Calculated properties

MACE-MPA-0 (machine-learned potential) predicts that monoclinic TiZrHf2N4 (space group C2/m, no. 12) (-2% uniaxial strain along [100]) has a strain energy per atom of 4.436 meV per atom and a stress along the uniaxial loading direction (positive for tension) of -6.243 GPa.

v2-sregTM predicts that cubic CuBC4N4 (space group P-43m, no. 215) (remark: doubtful) has a reciprocal of the direction-averaged inverse hole effective mass of 4.699 m_e.

PBEsol gives orthorhombic Mo5AlTi (space group Fmm2, no. 42) (at 1.5 GPa) a DOS near E_F (about ±0.2 eV) of 0.720 states/eV per atom.

WC predicts that tetragonal Mo5W2Ta (space group P42/mmc, no. 131) (remark: doubtful: it includes the strain energy of another functional's geometry) has an energy relative to the ordered I4/mmm structure of 0.747 meV per atom.

evGW0@r2SCAN gives orthorhombic HRhS2 (space group Pmn21, no. 31) a calculated band gap E_g of 1.22 eV.

r2SCAN gives hexagonal Ga3Co2Ta3 (space group P-62m, no. 189) a volume of 14.9 Å^3/atom.

r2SCAN predicts that trigonal Al3Sc9SO2 (space group P-3m1, no. 164) has a DOS near E_F (about ±0.4 eV) of 0.693 states/eV per atom.

LDA gives Sc6AlGaN8 (space group C2) an electron band mass of 0.33 m_e.

LDA gives tetragonal Zn4ScAs2 (space group P42/mnm, no. 136) a DOS near E_F (about ±0.4 eV) of 0.478 states/eV per atom.

r2SCAN+D3(BJ) predicts that orthorhombic C6H6O7 (space group P212121, no. 19) (at 0.5 GPa) has a lattice parameter a of 6.174 Å, a lattice parameter b of 8.331 Å, a c of 13.23 Å, a volumetric mass density of 1.855 g/cm3, an average nearest-neighbour interatomic distance of 1.128 Å and a d_min(O–first shell) of 0.985 Å. Experiment gives C6H6O7 (P212121) a = 6.266, b = 8.659, c = 13.504 Å (292 K, diffraction, on the paper's own axes).

HSE06+D3 gives rhombohedral CAtN (space group R3m, no. 160) a volumetric mass density of 4.450 g/cm3, an average nearest-neighbour interatomic distance of 1.488 Å, a lattice parameter a of 7.222 Å, a c of 5.849 Å and an avg. 1NN shell distance (At site) of 2.150 Å.

r2SCAN gives AgCu2Sn4 (space group C2/m) (on the lattice of NiCu2Sn4) a B_0 of 123 GPa.

HSE06+D3 gives monoclinic Sn2ZrS2Se4 (space group Cm, no. 8) (at 2 GPa) a lattice parameter a of 13.70 Å, a lattice parameter b of 3.711 Å, a c of 8.666 Å, a volumetric mass density of 5.489 g/cm3, an average nearest-neighbour interatomic distance of 2.605 Å and a d_min(S–first shell) of 2.537 Å.

TASK gives monoclinic C6H6S6 (space group P21/c, no. 14) (at 4.5 GPa) an electron band mass of 1.40 m_e.

r2SCAN predicts that BaRhF6 (space group R-3m) has a volume of 14.4 Å^3/atom.

PBEsol gives orthorhombic Al4PdNiMn2 (space group Pmmm, no. 47) a lattice parameter a of 2.817 Å, a lattice parameter b of 6.404 Å, a c of 11.31 Å, a volumetric mass density of 6.235 g/cm3, an average nearest-neighbour interatomic distance of 2.530 Å and a d_min(Mn–first shell) of 2.544 Å.

HSE06 predicts that BeMg3S2Te2 (space group R3m) has a calculated band gap E_g of 2.35 eV.

EAM (force field) gives Fe2Co2Pd5Au3 (space group Cm) a lowest q = 0 optical phonon frequency ν_opt (minus sign if imaginary) of 52.83 1/cm.

LDA gives ScU3Cu8Si8 (space group I4mm) (+4.5% biaxial strain in the (001) plane) a net magnetic moment μ of 0.30 μB per atom.

EAM (force field) gives tetragonal Ni5Co4Mo3 (space group P4/mmm, no. 123) (-2.25% uniaxial strain along [110]) (remark: doubtful) a stress along the uniaxial loading direction (positive for tension) of -1.360 GPa.

BEEF-vdW predicts that tetragonal Au5Nb3 (space group P4/mmm, no. 123) has a calculated band gap E_g of 0.00 eV.

HSE06+D3(BJ) gives orthorhombic GeH3BrClF (space group Pnma, no. 62) an electron band mass of 2.26 m_e.

PBEsol gives BaLaFeHfO6 (space group I-4) (remark: not the ground state; doubtful: two programs disagree under PBEsol) a calculated band gap E_g of 0.32 eV.

SevenNet-0+D3(BJ) (machine-learned potential) predicts that rhombohedral Ti2Hf3Pb5O15 (space group R3m, no. 160) (at 15 GPa) has a volume of 12.5 Å^3/atom.

r2SCAN predicts that tetragonal ZnPt3Sc4 (space group P4/mmm, no. 123) has a lattice parameter a of 3.335 Å, a c of 12.87 Å, a volumetric mass density of 9.634 g/cm3, an average nearest-neighbour interatomic distance of 2.845 Å, a d_min(Sc–first shell) of 2.836 Å and a first-shell Sc bond distance (max.) of 3.335 Å.

AM05 predicts that tetragonal CuMo2Ti (space group P4mm, no. 99) has a DOS near E_F (about ±0.2 eV) of 0.923 states/eV per atom and an average Fermi velocity of 2.466 10⁵ m/s.

GW (G₀W₀@r2SCAN) predicts that W2MoSe3STe2 (space group P1) (Cm order with 17% unlike pairs) has a calculated band gap E_g of 1.37 eV.

LDA predicts that trigonal Ti6O (space group P-31m, no. 162) has a calculated band gap E_g of 0.00 eV.

r2SCAN+rVV10 gives monoclinic CoAsO4 (space group P2/m, no. 10) a lattice parameter a of 4.480 Å, a lattice parameter b of 2.828 Å, a c of 4.850 Å, a volumetric mass density of 5.346 g/cm3, an average nearest-neighbour interatomic distance of 1.855 Å and an interaxial angle β in the conventional cell of 90.21 °.

r2SCAN predicts that In3GaAlSb5 (space group Imm2) has a formation enthalpy of -0.23 eV/atom.

HSE06@PBE predicts that orthorhombic CsGeI2Br (space group Pmmm, no. 47) has a calculated band gap E_g of 2.13 eV.

HSE06 gives orthorhombic Sn2Ru5Si (space group Fmmm, no. 69) (on the lattice of Fe5Sn2Si) a DOS near E_F (about ±0.4 eV) of 0.207 states/eV per atom.